TiNiGa (P-62m): calculated and measured properties

### Lattice constant a
| source | value | notes |
|---|---|---|
| r²SCAN | 6.702 Å | calculated |
| LDA | 6.637 Å | calculated |
| GGA-PBEsol | 6.705 Å | calculated |
| measured | 6.798 Å | diffraction |

### Volume
| source | value | notes |
|---|---|---|
| optB88-vdW | 13.87 Å³/atom | calculated |
| GGA-PBEsol | 13.43 Å³/atom | calculated |
| PET-OMat-S (machine-learned potential) | 13.92 Å³/atom | calculated |
| PET-MAD-S 1.6 (machine-learned potential) | 13.63 Å³/atom | calculated |
| r²SCAN+rVV10 | 13.47 Å³/atom | calculated |
| LDA | 13.04 Å³/atom | calculated |
| r²SCAN+SOC | 13.63 Å³/atom | calculated |
| HSE | 13.62 Å³/atom | calculated |
| GGA-PBE | 13.98 Å³/atom | calculated |
| r²SCAN | 13.62 Å³/atom | calculated |
| SG4 | 13.45 Å³/atom | calculated |
| SevenNet-0 (machine-learned potential) | 13.96 Å³/atom | calculated |
| MACE-MPA-0 (machine-learned potential) | 13.94 Å³/atom | calculated |
| measured | 14.08 Å³/atom | diffraction |

### Lattice constant c
| source | value | notes |
|---|---|---|
| r²SCAN | 3.156 Å | calculated |
| LDA | 3.076 Å | calculated |
| GGA-PBEsol | 3.105 Å | calculated |
| measured | 3.167 Å | diffraction |